First-principles data

1. Mg3Se2S (No. 119): DD-r2SCANH with spin-orbit coupling difference between the lowest direct and fundamental band gaps (E_dir − E_g) in DD-r2SCANH 0.00 eV
2. GaPO4 (No. 82): HSE06 calculated direct gap E_g^dir 7.00 eV, density 2.95 g/cm3, energy above the lowest-energy combination of other phases -90 meV/atom [expt.: GaPO4 (P3121): band gap = 7.1 eV; GaPO4 (trigonal, P3121): density = 3.567 g/cm³]
3. SnP2O7 (No. 176): r2SCAN+rVV10 heat of formation -2.27 eV per atom
4. Gd7Rh17 (No. 215): r2SCAN density 11.30 g/cm3, energy above the lowest-energy combination of other phases 20 meV/atom, energy of cohesion 5.66 eV per atom, density of states at the Fermi energy 0.67 per eV per atom
5. CaSn3O7 (No. 2): r2SCAN K_0 160 GPa
6. ZnIn6Al2SnN10 (No. 1): r2SCAN heat of formation -0.36 eV per atom
7. Nb5SbSe3 (No. 84), non-spin-polarized: r2SCAN+rVV10 volume 19.3 A^3/atom
8. Ba24IrSb7(BO3)8 (P-3m1): HSEsol net magnetization 0.00 μB per atom
9. PbNiO3 (Pnma): HSE06 calculated bandgap energy 0.56 eV
10. ZnHfTa2O8 (No. 15): HSE06 volume 11.6 A^3/atom
11. ZnMnO2 (No. 122): HSE06 heat of formation -1.72 eV per atom
12. wurtzite-derived Zn3MoN4: HSE06 volume 12.2 A^3/atom [expt.: volume = 12.33 Å³/atom (295 K, diffraction)]